Computed values

compound	space group	case	theory	remark	result	experiment
cubic SrSnO3	Pm-3m	P = 2.5 GPa	PBEsol	-	volume per atom 13.2 A^3/atom	SrSnO3 (Pnma) at ambient pressure: volume 13.07 Å³/atom (diffraction)
orthorhombic Na2KS3	Amm2	+1.5% [100] uniaxial strain	PBE	-	CBM effective mass 0.51 mₑ	-
Bi3SbTe6	-	freestanding sheet, both in-plane lattice constants changed by +3%	r²SCAN	-	electron affinity χ 4.69 eV	-
rhombohedral NbSi6C5Ge2	R3m	-	r²SCAN	-	mean density of states in a window of roughly ±0.4 eV centred on EF 0.289 states/eV per atom	-
La2MnAlO6	P4/mmm	at 12 GPa	r²SCAN	-	theoretical band gap Eg 0.00 eV	-
triclinic LiAgAu2I8	P-1	-	SevenNet-0+D3(BJ) (machine-learned potential)	-	volume per atom 32.0 A^3/atom	-
CeAg2Ga2	I4/mmm	-	PBE	-	largest on-site spin moment 1.066 μ_B	-
rhombohedral Ag2Cu3NiAl2	R3m	P = 3 GPa	r²SCAN	-	volume per atom 13.1 A^3/atom	-
trigonal Ir2CoAl	P3m1	-	PBEsol	-	mean density of states in a window of roughly ±0.2 eV centred on EF 1.121 states/eV per atom; avg. Fermi velocity vF 2.693 10⁵ m/s; spin polarization ratio near the Fermi energy -7.56 %; largest on-site spin moment 1.049 μ_B; unscreened plasma energy averaged over polarisation directions 4.907 eV; ħω_p,ab 5.234 eV	-
6H-SiC	-	P63mc starting geometry (form 2)	HSE06@PBE	-	theoretical smallest direct gap 4.159 eV	SiC (3C, F-43m): smallest direct gap 5.8 eV (X5v-X1c critical point transition, assigned with band calculation, reflectivity)
orthorhombic Ni3Fe	Pmmn	-	r²SCAN	-	net magnetization 1.25 μB per atom	Ni3Fe (Cu3Au type, Pm-3m): saturation moment per atom 1.2 μB (0 K, ordered state)
Zr4HfO10	Immm	at 6 GPa	optB88-vdW	-	theoretical smallest direct gap 3.579 eV	-
hexagonal V2WMoS8	P-6m2	+0.75% (0001) biaxial strain	LDA	-	net magnetization 0.00 μB per atom	-
trigonal TaZrC	P3m1	-	optB88-vdW	doubtful: it includes the strain energy of another functional's geometry	E_f -0.63 eV/atom	-
TaCu	C2/m	-1% biaxial strain in the (010) plane	MACE-MPA-0 (machine-learned potential)	-	volume per atom 15.2 A^3/atom	-
rhombohedral Zn5S3SeTe	R3m	-1.2% (0001) biaxial strain	Stillinger-Weber (force field)	-	volume per atom 22.2 A^3/atom	-
cubic FeCoPd2	F-43m	-	r²SCAN	-	E_f 0.02 eV/atom	-
Ga3AlN4	Cm	+1% biaxial strain in the (001) plane	PBE	-	strain energy Es 2.358 meV per atom; ⟨σ∥⟩ (tension positive) 3.350 GPa	-
pyrite-type GeO2	-	-	MS2	doubtful: it includes the strain energy of another functional's geometry	E_f -1.51 eV/atom	GeO2 (phase not stated): formation enthalpy -128.6 kcal/mol (298 K)
cubic ZrTe	Fm-3m	-	PBEsol	-	mass density 7.506 g/cc; mean nearest-neighbour distance 2.893 angstrom; unit-cell parameter a 5.785 angstrom; shortest interatomic distance involving Zr 2.893 angstrom	-
tetragonal LaScO3	I4/mcm	-	PBEsol	-	E_f -3.58 eV/atom	-
tetragonal K2HF	P4/mmm	+3% (110) biaxial strain	r²SCAN	-	volume per atom 21.2 A^3/atom	-
monoclinic AlIn5NAs5	Pm	-	r²SCAN	-	mass density 5.528 g/cc; mean nearest-neighbour distance 2.458 angstrom; unit-cell parameter a 7.167 angstrom; b-axis lattice constant 4.087 angstrom; c-axis lattice parameter 10.15 angstrom; lattice parameter β (conventional cell) 90.85 °	-
S	P3121	+2.25% biaxial strain in the (0001) plane	GW (G₀W₀@PBEsol)	-	theoretical band gap Eg 3.27 eV	unstrained S (Fddd): band gap 2.6 eV (300 K)
rhombohedral ScCl	R-3m	at the lattice parameters of YCl	r2SCAN+D3(BJ)	-	mean nearest-neighbour distance 2.623 angstrom; average of the 3 shortest interatomic distances from the Sc site 2.623 angstrom	-
hexagonal Ta3AlC2	P63/mmc	-	PBEsol	-	E_f -0.64 eV/atom	-
monoclinic WMo2VSe8	Pm	-	r2SCAN+rVV10	-	theoretical band gap Eg 0.00 eV	-
tetragonal Pb4C3Ge	P-4m2	-	PET-OMAD-S (machine-learned potential)	-	G_VRH 30.35 GPa; isotropic Young's modulus in the Voigt–Reuss–Hill (VRH) scheme 79.46 GPa; elastic stiffness coefficient c11 111.7 GPa; elastic stiffness coefficient c12 43.50 GPa; elastic stiffness coefficient c13 55.38 GPa; elastic stiffness coefficient c33 93.12 GPa	-
tetragonal MnFeNi2	P4/mmm	-	RPBE	-	E_f -0.07 eV/atom	-
V4Au2Sn2Si5	C2/m	-	PBE	-	unit-cell parameter a 13.60 angstrom; b-axis lattice constant 3.540 angstrom; c-axis lattice parameter 10.61 angstrom; lattice parameter β (conventional cell) 119.9 °	-
rhombohedral Cd5S3Se2	R3m	+1% (0001) biaxial strain	Stillinger-Weber (force field)	without LO-TO splitting	highest Γ-point phonon frequency 366 cm-1	-
monoclinic Ti5Nb2N7	C2/m	C2/m-type order, 33% pairs of dissimilar atoms	PET-OMat-S (machine-learned potential)	-	E_f -1.54 eV/atom	-